Q: What does GGA-PBEsol give for a sheet of hafnium zirconium titanium selenide HfZrTi2Se8 (remark: doubtful)?
A: The DOS within ~0.2 eV of E_F is 0.180 states/eV per atom.

Q: What does GGA-PBE give for intermetallic HgBi3 (I4/mmm, no. 139) (remark: doubtful)?
A: The DOS within ~0.2 eV of E_F is 0.551 states/eV per atom.

Task: estimate the DFT-LDA result for intermetallic IrCoAl2 (Fm-3m, no. 225) (-1% strain applied along the [111] axis).
Answer: DOS within ~0.2 eV of E_F 0.395 states/eV per atom and Fermi velocity averaged over the Fermi surface 3.676 10⁵ m/s

Task: estimate the GGA-PBEsol result for the manganese telluride MnTe (F-43m, no. 216) (at 3 GPa).
Answer: DOS within ~0.2 eV of E_F 0.734 states/eV per atom, Fermi velocity averaged over the Fermi surface 2.999 10⁵ m/s, spin polarization near E_F -42.36 % and maximum site-projected spin moment 4.008 μ_B
Experimentally, MnTe (NiAs type, P63/mmc) at ambient pressure has an ordered moment of 5 μB (for Mn).

Task: estimate the GGA-PBEsol result for Hg2TeS (R-3m, no. 166) (at the lattice parameters of Pb2TeS).
Answer: DOS within ~0.2 eV of E_F 0.668 states/eV per atom and Fermi velocity averaged over the Fermi surface 4.370 10⁵ m/s

Q: What does GGA-PBEsol give for intermetallic Fe3Co3Ni2 (Pmmm, no. 47) (at 2 GPa)?
A: The DOS within ~0.2 eV of E_F is 0.981 states/eV per atom, the spin polarization near E_F is -42.82 % and the maximum site-projected spin moment is 2.527 μ_B.

Q: What does GGA-PBEsol give for the hafnium zirconium chromium nitride Hf2ZrCr2N5 (R3m, no. 160)?
A: The DOS within ~0.2 eV of E_F is 0.316 states/eV per atom, the spin polarization near E_F is -9.06 % and the maximum site-projected spin moment is 2.387 μ_B.

Task: estimate the r2SCAN meta-GGA result for intermetallic Cr3MnGaAl (P4mm, no. 99).
Answer: DOS within ~0.2 eV of E_F 0.618 states/eV per atom

Q: What does optB88-vdW give for 1T-TaS2?
A: The DOS within ~0.2 eV of E_F is 0.536 states/eV per atom and the Fermi velocity averaged over the Fermi surface is 4.938 10⁵ m/s.

Task: estimate the GGA-PBE result for L10 CoPt (at 6 GPa).
Answer: DOS within ~0.2 eV of E_F 1.041 states/eV per atom, Fermi velocity averaged over the Fermi surface 4.031 10⁵ m/s, spin polarization near E_F -60.65 % and maximum site-projected spin moment 1.816 μ_B
Measurements on CoPt (P4/mmm) find an ordered moment of 1.7 μB (for Co, on a powder).

Task: estimate the BLYP result for delta-TiH2 (Fm-3m) (at 1.5 GPa).
Answer: DOS within ~0.2 eV of E_F 0.619 states/eV per atom and Fermi velocity averaged over the Fermi surface 1.833 10⁵ m/s

Task: estimate the GGA-PBEsol result for intermetallic Fe3CoPtNi (P4mm, no. 99).
Answer: DOS within ~0.2 eV of E_F 1.049 states/eV per atom, spin polarization near E_F -69.21 % and maximum site-projected spin moment 2.820 μ_B

Task: estimate the GGA-PBE result for the tantalum tungsten silicide TaWSi4 (C2/m, no. 12) ((010) plane strained biaxially by -1.2%).
Answer: DOS within ~0.2 eV of E_F 0.226 states/eV per atom, strain-induced change in total energy 5.666 meV atom⁻¹ and average in-plane stress (tensile positive) -5.191 GPa

Q: What does GGA-PBEsol give for Si2CGe (P-4m2, no. 115) (-1% strain applied along the [110] axis) (remark: doubtful)?
A: The DOS within ~0.2 eV of E_F is 0.137 states/eV per atom.

Q: What does DFT-LDA give for LiAu2CuSe2 (P-6m2) (on the lattice of LiAg2CuSe2) (remark: doubtful)?
A: The DOS within ~0.2 eV of E_F is 0.164 states/eV per atom.

Task: estimate the GGA-PBE result for CsCl-type LiHg (-1.5% strain applied along the [110] axis).
Answer: DOS within ~0.2 eV of E_F 0.301 states/eV per atom, Fermi velocity averaged over the Fermi surface 12.12 10⁵ m/s, strain-induced change in total energy 0.635 meV atom⁻¹ and uniaxial normal stress (compression negative) -0.890 GPa

Task: estimate the r2SCAN+D3(BJ) result for the titanium platinum selenide TiPtSe4 (P2/m, no. 10) (at 8 GPa) (remark: doubtful).
Answer: DOS within ~0.2 eV of E_F 0.169 states/eV per atom

Task: estimate the GGA-PBEsol result for HfTiGe2Si2 (C2, no. 5) ((001) plane strained biaxially by -1.2%).
Answer: DOS within ~0.2 eV of E_F 0.337 states/eV per atom, strain-induced change in total energy 4.666 meV atom⁻¹ and average in-plane stress (tensile positive) -3.947 GPa

Task: estimate the r2SCAN meta-GGA result for AuAg2CuIn (R3m) (at 4 GPa) (remark: doubtful).
Answer: DOS within ~0.2 eV of E_F 0.248 states/eV per atom

Q: What does GGA-PBEsol give for the zirconium titanium silicide ZrTi3Si4 (Pm, no. 6) ((001) plane strained biaxially by +1.2%)?
A: The DOS within ~0.2 eV of E_F is 0.307 states/eV per atom, the strain-induced change in total energy is 3.647 meV atom⁻¹ and the average in-plane stress (tensile positive) is 3.340 GPa.

Q: What does GGA-PBEsol give for the indium bismuth sulfide InBiS2 (P-6m2, no. 187)?
A: The DOS within ~0.2 eV of E_F is 0.226 states/eV per atom and the Fermi velocity averaged over the Fermi surface is 3.955 10⁵ m/s.

Task: estimate the PBE+D3(BJ) result for HfPtSe3Te (P3m1) (+1% biaxial strain in the (0001) plane).
Answer: DOS within ~0.2 eV of E_F 0.200 states/eV per atom, strain-induced change in total energy 2.002 meV atom⁻¹ and average in-plane stress (tensile positive) 1.369 GPa

Q: What does TPSS give for the silver sulfide Ag8S (Immm, no. 71)?
A: The DOS within ~0.2 eV of E_F is 0.179 states/eV per atom.

Task: estimate the GGA-PBE result for the tungsten hafnium oxide WHfO4 (Cmmm, no. 65).
Answer: DOS within ~0.2 eV of E_F 0.747 states/eV per atom

Task: estimate the GGA-PBE result for intermetallic La2Ag4MgTl (P4/mmm, no. 123).
Answer: DOS within ~0.2 eV of E_F 0.745 states/eV per atom

Task: estimate the RPBE result for NaLiBa6N2 (P-6m2).
Answer: DOS within ~0.2 eV of E_F 0.670 states/eV per atom, stiffness matrix element C11 24.71 GPa, stiffness matrix element C12 16.30 GPa, stiffness matrix element C13 3.13 GPa, stiffness matrix element C33 50.88 GPa and stiffness matrix element C44 -3.05 GPa

Task: estimate the PW91 result for the molybdenum nitride MoN (P63/mmc, no. 194).
Answer: DOS within ~0.2 eV of E_F 0.395 states/eV per atom

Task: estimate the r2SCAN meta-GGA result for CoNi3GeSi3 (Pm, no. 6) (at the lattice parameters of PdNi3GeSi3).
Answer: DOS within ~0.2 eV of E_F 0.296 states/eV per atom

Q: What does GGA-PBE give for Heusler Co2MnGa (Fm-3m)?
A: The DOS within ~0.2 eV of E_F is 0.520 states/eV per atom, the Fermi velocity averaged over the Fermi surface is 1.988 10⁵ m/s, the spin polarization near E_F is 77.85 % and the maximum site-projected spin moment is 2.563 μ_B.
Measurements on Co2MnGa (Fm-3m) find an ordered moment of 3 μB (L21, for Mn).

Q: What does GGA-PBEsol give for the platinum palladium nickel silicide PtPd2NiSi4 (Pm, no. 6) (under uniaxial strain of +2.25% in the [010] direction, other dimensions fixed)?
A: The DOS within ~0.2 eV of E_F is 0.298 states/eV per atom.

Task: estimate the GGA-PBE result for MoFeGa (I4mm) (remark: doubtful).
Answer: DOS within ~0.2 eV of E_F 0.746 states/eV per atom and Fermi velocity averaged over the Fermi surface 2.972 10⁵ m/s

Task: estimate the GGA-PBEsol result for theta-Ni2Si (at 5 GPa).
Answer: DOS within ~0.2 eV of E_F 0.543 states/eV per atom